Ga2AlAs3 in No. 119, +1% strain applied along the [110] axis by GFN1-xTB (tight binding) => average volume per atom 23 Å^3/atom
Y3TaO7 in C2221, +1.5% biaxial strain in the (001) plane by DFT (PBEsol) => average volume per atom 13 Å^3/atom [observed: unstrained Y3TaO7 (C2221): volume = 13.17 Å³/atom (diffraction)]
Si in Pm-3m, at 10 GPa by DFT (PBE) => average volume per atom 15 Å^3/atom [observed: Si (Fd-3m) at ambient pressure: volume = 20.02 Å³/atom (298 K, diffraction)]
Ni8GeSi3 in Imm2, at 6 GPa by MACE-MPA-0 (machine-learned potential) => average volume per atom 11 Å^3/atom
Tl in Im-3m by DFT (PBEsol) => average volume per atom 28 Å^3/atom [observed: volume = 29.25 Å³/atom (diffraction)]
tungsten(VI) sulfide in No. 191, at 4 GPa by PET-OMAD-S (machine-learned potential) => average volume per atom 26 Å^3/atom
TiCoAl2 in No. 160 by DFT (PBE) => average volume per atom 15 Å^3/atom
MgZnO2 in No. 156, +1.5% biaxial strain parallel to (0001) by PET-OMat-S (machine-learned potential) => average volume per atom 12 Å^3/atom
TiTa in No. 65 by DFT (PBE) => average volume per atom 18 Å^3/atom
CsRbAg4I6 in No. 38, -2.4% strain applied along the [010] axis by DFT (PBEsol) => average volume per atom 38 Å^3/atom
SiGe7 in P3m1, -3% uniaxial strain along [0001] by GFN1-xTB (tight binding) => average volume per atom 24 Å^3/atom
Ti2N2O in No. 139 by SevenNet-l3i5 (machine-learned potential) => average volume per atom 14 Å^3/atom
AuAlPI in No. 160 by PBE+D3(BJ) => average volume per atom 21 Å^3/atom
Pt3S4Se2 in No. 164 by PBE+D3(BJ) => average volume per atom 18 Å^3/atom
HfZrN2 in No. 187 by revPBE => average volume per atom 12 Å^3/atom
BiScAl2O6 in No. 121, at 2 GPa by DFT-LDA => average volume per atom 10 Å^3/atom